DFT results

Q: What does r2SCAN give for In3GaAsSb3 in Pm, no. 6?
A: The lattice constant a is 6.341 Å, the lattice constant b is 4.480 Å, the lattice constant c is 8.964 Å, the density is 5.571 g/cm³, the mean distance to the nearest neighbour is 2.665 Å and the β of the conventional cell is 90.10 °.

Q: What does WC give for W2CoPt2Ni in P4mm?
A: The density of states within about 0.2 eV of the Fermi level is 1.084 states/eV per atom, the spin polarisation near the Fermi level is -46.94 % and the largest spin moment on one atom is 1.836 μB.

Task: estimate the HSE06 result for Ti2Mo2C3 in R-3m.
Answer: density of states within about 0.2 eV of the Fermi level 0.442 states/eV per atom

Task: estimate the PET-OMat-S+D3(BJ) (machine-learned potential) result for ordered CdS0.2Te0.8 in Imm2, no. 44.
Answer: shear modulus (Hill average) 13.25 GPa, Young's modulus (Hill average) 35.99 GPa, Poisson's ratio (Hill average) 0.358, longitudinal speed of sound in a polycrystal 3.258 km/s, transverse speed of sound in a polycrystal 1.533 km/s and elastic Debye temperature 160.9 K

Task: estimate the SCAN+rVV10 result for the nickel gallium phosphide Ni5GaP in P4/mmm, no. 123.
Answer: density of states within about 0.2 eV of the Fermi level 0.171 states/eV per atom

Q: What does LDA give for the zirconium titanium sulfide Zr2TiS6 in P-31m, no. 162?
A: The shear modulus (Hill average) is 34.20 GPa, the Young's modulus (Hill average) is 82.50 GPa, the elastic constant C11 is 153.4 GPa, the elastic constant C12 is 32.99 GPa and the elastic constant C13 is 10.91 GPa.

Q: What does PET-OMAD-S (machine-learned potential) give for Sc5Bi4Se in I4/m?
A: The energy of formation is -0.92 eV/atom.

Q: What does MS2 give for Ga4GeSb2Te in Fmm2, no. 42 (Fmm2 order) (remark: doubtful: it includes the strain energy of another functional's geometry)?
A: The energy relative to the I-42m order is 10.95 meV/atom.

Task: estimate the TASK result for the lutetium tantalum oxide LuTaO4 in Cmc21, no. 36 (+2% uniaxial strain along [001]).
Answer: hole mass (harmonic mean over directions) 1.874 m_e

Task: estimate the r2SCAN result for ScTa5 intermetallic in Cm, no. 8 (at 1 GPa).
Answer: lattice constant a 11.32 Å, lattice constant b 2.752 Å, lattice constant c 7.413 Å, density 13.99 g/cm³, mean distance to the nearest neighbour 2.752 Å and shortest distance from Ta to another atom 2.752 Å

Q: What does MACE-MPA-0 (machine-learned potential) give for the indium scandium aluminum nitride InScAl2N4 in I-4m2, no. 119?
A: The lowest optical phonon at the zone centre (negative if imaginary) is -182.4 cm⁻¹.

Task: estimate the vdW-DF-cx result for the tantalum niobium silicide TaNb2Si6 in P1, no. 1 (remark: doubtful: it includes the strain energy of another functional's geometry).
Answer: energy of formation -0.58 eV/atom

Q: What does PBEsol give for Ca2SiTe4 in P2/m, no. 10?
A: The volume is 29.4 Å³/atom.

Task: estimate the r2SCAN result for the gadolinium gallium oxide GdGaO3 in Pm-3m, no. 221 (on the lattice of LaGaO3).
Answer: onset of strong absorption (10 per μm) 4.490 eV, reflectance at 589 nm 15.18 %, refractive index at 589 nm 2.276, extinction coefficient at 589 nm 0.000, refractive index at 193 nm 2.421 and extinction coefficient at 193 nm 1.155

Q: What does PBEsol give for ordered In0.8Ga0.2As in I-4, no. 82 (on the lattice of In4GaP5)?
A: The elastic constant C33 is 117.1 GPa, the elastic constant C44 is 39.71 GPa, the Poisson's ratio (Hill average) is 0.361, the longitudinal speed of sound in a polycrystal is 4.607 km/s, the transverse speed of sound in a polycrystal is 2.147 km/s and the elastic Debye temperature is 248.7 K.

Q: What does PET-MAD-S 1.6 (machine-learned potential) give for Y2Au2ZnHg2 intermetallic in P-1, no. 2 (P-1 order with 75% unlike pairs)?
A: The shear modulus (Hill average) is 23.81 GPa, the Young's modulus (Hill average) is 64.99 GPa, the highest zone-centre vibration of the computed cell is 179.7 cm⁻¹, the Poisson's ratio (Hill average) is 0.365, the longitudinal speed of sound in a polycrystal is 3.139 km/s and the transverse speed of sound in a polycrystal is 1.447 km/s.

Q: What does PBEsol give for ordered Sc0.5In0.5N in R-3m, no. 166?
A: The elastic constant C13 is 102.3 GPa, the elastic constant C33 is 358.4 GPa, the elastic constant C44 is 86.09 GPa, the Poisson's ratio (Hill average) is 0.263, the longitudinal speed of sound in a polycrystal is 7.230 km/s and the transverse speed of sound in a polycrystal is 4.100 km/s.

Task: estimate the PBEsol result for the beryllium cadmium mercury selenide BeCdHgSe3 in Cm, no. 8.
Answer: computed band gap 0.52 eV

Q: What does PBEsol give for the sodium lithium copper fluoride NaLiCuF6 in P-31m, no. 162?
A: The net moment is 0.20 μB/atom.

Q: What does r2SCAN give for layered LiNiO2 in R-3m?
A: The volume is 8.3 Å³/atom.

Q: What does PBEsol give for Ti2AuNiCu2In2 in P-4m2, no. 115?
A: The computed band gap is 0.00 eV.

Task: estimate the r2SCAN result for NaLi2YP2 in P-3m1.
Answer: volume 17.5 Å³/atom

Q: What does SevenNet-0 (machine-learned potential) give for Ag3In2 in P-3m1?
A: The volume is 22.3 Å³/atom.

Task: estimate the MACE-MPA-0+D3(BJ) (machine-learned potential) result for ordered As2Te1.5S1.5 in Cm, no. 8 (+1.2% biaxial strain in the (001) plane).
Answer: energy relative to the unstrained cell 1.133 meV/atom and mean in-plane stress, positive in tension 0.586 GPa

Q: What does PBEsol give for the lanthanum tantalum oxide La6TaO12 in R-3, no. 148?
A: The energy of formation is -3.37 eV/atom.

Q: What does PBEsol give for hexagonal VSi2 (+0.5% biaxial strain in the (11-20) plane)?
A: The volume is 12.5 Å³/atom.
As measured, unstrained VSi2 (P6422) has a volume of 12.82 Å³/atom (diffraction).

Task: estimate the OFR2 result for Ti3Cu4 intermetallic in I4/mmm, no. 139 (-1.2% biaxial strain in the (001) plane).
Answer: density of states within about 0.2 eV of the Fermi level 0.432 states/eV per atom, spin polarisation near the Fermi level -2.52 % and largest spin moment on one atom 0.367 μB
As measured, unstrained Ti3Cu4 (I4/mmm) has an ordered moment of 0.17 μB (single crystal, for Ti, 5 K, single-crystal neutron diffraction).

Q: What does LDA give for SrMgAl3 in I-4m2?
A: The energy of formation is -0.23 eV/atom.

Task: estimate the HSE06+D3 result for In6TeSe2S3 in P3m1, no. 156 (-2% uniaxial strain along [11-20]).
Answer: mean transverse strain 0.442 %

Q: What does PBEsol give for FeAs in P63/mmc (remark: not the ground state)?
A: The net moment is 0.42 μB/atom.

Q: What does PBEsol give for the aluminum hafnium niobium oxide AlHf2NbO8 in I-4m2, no. 119 (-0.8% biaxial strain in the (001) plane)?
A: The median energy of the optical transitions is 8.086 eV, the energy relative to the unstrained cell is 1.943 meV/atom and the mean in-plane stress, positive in tension is -3.034 GPa.

Task: estimate the r2SCAN result for the cesium zinc iodide CsZn2I5 in C2, no. 5.
Answer: volume 42.7 Å³/atom